DFT results

Ga2AlN3 in P3m1, trigonal, +3% strain along the [0001] axis, no transverse cell relaxation by PET-MAD-S 1.6+D3(BJ) (machine-learned potential) => strain energy 12.63 meV/atom, stress along the uniaxial loading direction (positive for tension) 12.12 GPa
Ba2SnPbO6 in C2/m, monoclinic, -1% uniaxial deformation along [100] by DFT-PBEsol (remark: without LO-TO splitting) => maximum zone-center phonon frequency (no LO-TO splitting) 666 cm-1
Lu2Sc3AgSe8 in R3m, rhombohedral by DFT-PBEsol => bulk modulus K 63 GPa
Cs2TeI4 in I4/mmm, tetragonal by r2SCAN+D4 => formation energy per atom -1.28 eV atom⁻¹
InBiCl6 in P312, trigonal by PET-MAD-S 1.6+D3(BJ) (machine-learned potential) => bulk modulus K 12 GPa
MgSc3Ir2 in P4/mmm, tetragonal by PET-MAD-S 1.6 (machine-learned potential) => modulus of rigidity (Hill average) 31.82 GPa, E_Hill 83.29 GPa, elastic constant C11 135.4 GPa, elastic constant C12 56.22 GPa, elastic constant C13 65.92 GPa, elastic constant C33 65.98 GPa
BaAl2S4 in I422, tetragonal by optB88-vdW => mean atomic volume 25.9 A^3/atom
TiIr2Al in Fm-3m, cubic by DFT-r2SCAN => density of states within about 0.2 eV of the Fermi energy 1.183 states/eV per atom, mean Fermi velocity ⟨v_F⟩ 2.093 10⁵ m/s
β-NiMn by r2SCAN+SOC => magnetic moment per atom 2.41 μB/atom
K3TaSe3S in Cm, monoclinic by DFT-r2SCAN (remark: doubtful) => average electron effective mass 2.46 m₀
Ti3Ru3GeSi2 in P-62m, hexagonal by optB86b-vdW => formation energy per atom -0.71 eV atom⁻¹
spinel Ni2GeO4, pressure: 4 GPa by HSE12s => mean atomic volume 9.7 A^3/atom
alpha-TeO2 in P41212, -1.2% uniaxial strain along [100] by HSE12s+SOC => computed minimum direct energy gap 4.233 eV; vs expt.: unstrained TeO2 (alpha-TeO2 (paratellurite), P41212): smallest direct gap = 3.79 eV (powder, diffuse reflectance spectroscopy)
Ba2CuO2F2 in I4/mmm, tetragonal, strained +3.6% in shear between [110] and [001] by DFT-HSE06 (remark: without LO-TO splitting) => maximum zone-center phonon frequency (no LO-TO splitting) 519 cm-1
N in C222_1, orthorhombic, pressure: 3 GPa by MACE-MPA-0+D3(BJ) (machine-learned potential) => lowest zone-centre optic mode frequency (negative when imaginary) 92.74 cm-1
BaGeF6 in R-3, rhombohedral by DFT-PBEsol => crystallographic density D_x 4.157 g/cc, mean nearest-neighbour (NN) spacing 1.914 Å, average Ba-site bond length (6 nearest neighbors) 2.616 Å; vs expt.: BaGeF6 (R-3m): density = 4.56 g/cm³